GaAl2As3 (space group Cmcm), at 6 GPa / PBE / electronic density of states near the Fermi level (within about 0.4 eV) 0.384 states/eV per atom
ordered CaZr0.5Ti0.5O3 (space group #99) / GW (G0W0@PBEsol) / calculated band gap 5.05 eV
Mg2ZnO3 (space group #187) / r²SCAN+rVV10 (remark: doubtful: it includes the strain energy of another functional's geometry) / ΔE relative to the P-3m1 configuration -1.978 meV per atom
ordered Sn0.25Si0.25Ge0.5O2 (space group #2) / BLYP / atomic volume 10.3 Å³/atom
Ti2IrPdSi4 (space group #6), -3% biaxial strain in the (001) plane / PBE / electronic density of states near the Fermi level (within about 0.2 eV) 0.614 states/eV per atom / strain energy 8.569 meV per atom / average of the two in-plane principal stresses (tension taken as positive) -2.862 GPa
LaBiFe2O6 (space group R32) / MACE-MPA-0 (machine-learned potential) / min. optical phonon freq. at Γ (imag. as negative) -110.7 1/cm
Na2Sb4O11 (space group #167) / HSE06 / calculated direct band gap 2.766 eV
ordered In0.5Ga0.5Se, freestanding sheet / GLLB-SC / electron band mass 0.18 m_0
CsPd2F5 (space group Imma), +1.5% biaxial strain in the (001) plane / PBE / electronic density of states near the Fermi level (within about 0.4 eV) 0.552 states/eV per atom / strain energy 1.347 meV per atom / average of the two in-plane principal stresses (tension taken as positive) 0.803 GPa
delta-niobium mononitride / PBEsol / θ_D from the mean sound velocity 612.6 K [expt.: Debye temperature = 363 K (calorimetric, heat capacity)]
KScTi2O6 (space group #25), at 10 GPa / PBEsol / atomic volume 11.4 Å³/atom
CsTlF3 (space group #225) / LDA / calculated band gap 2.01 eV
WReS2Se2 (space group #187) / rev-vdW-DF2 / a-axis lattice constant 3.293 Å / c-axis length 12.44 Å / ρ 8.416 g/cm3 / avg. NN distance r_NN 2.471 Å
cobalt aluminide (space group #166) / r²SCAN / electronic density of states near the Fermi level (within about 0.2 eV) 0.771 states/eV per atom / average v_F 3.292 10⁵ m/s / spin polarisation near the Fermi level -62.46 % / highest spin moment of any atom 1.163 Bohr magnetons
ordered Zr0.5Ti0.5S1.5Se0.5 (space group #156), -1% uniaxial strain along [11-20] / r²SCAN+D3(BJ) (remark: doubtful: the gap is so narrow that the bands may be crossed or inverted) / calculated band gap 0.09 eV
Ge2Bi2Te5 (space group #8), +2.25% uniaxial strain along [100] / r²SCAN / calculated band gap 0.31 eV
gallium(II) selenide, freestanding sheet, +1% uniaxial strain along a shortest lattice vector / HSE06@PBE / VBM depth below vacuum 6.22 eV
Mn3ZnO4 (space group #166) / MACE-MPA-0 (machine-learned potential) / shear modulus (VRH average) 52.69 GPa / aggregate Young's modulus Y (VRH) 143.5 GPa / c11 264.0 GPa / c12 143.7 GPa / c13 118.4 GPa / c33 268.6 GPa
ordered In0.5Al0.5As0.5Sb0.5 (space group #156), +0.75% biaxial strain in the (10-10) plane / SevenNet-0 (machine-learned potential) / atomic volume 30.1 Å³/atom
HfZr2SiO8 (space group #82), at 5 GPa / PET-OMAD-S (machine-learned potential) / atomic volume 10.3 Å³/atom
InScNP (space group #156), +1.5% biaxial strain in the (0001) plane / PET-OMAD-S (machine-learned potential) / atomic volume 19.4 Å³/atom
Ag3Cd (space group #194) / PBE+SOC (remark: doubtful) / electronic density of states near the Fermi level (within about 0.2 eV) 0.221 states/eV per atom
bismuth(III) sulfide, freestanding sheet / PBE+D3 (remark: doubtful) / directional harmonic mean hole mass ⟨1/m_h*⟩⁻¹ 1.096 m_0
YPtBi (space group F-43m), -0.8% uniaxial strain along [001] / LDA / strain energy 0.580 meV per atom / uniaxial stress (tension positive) -0.997 GPa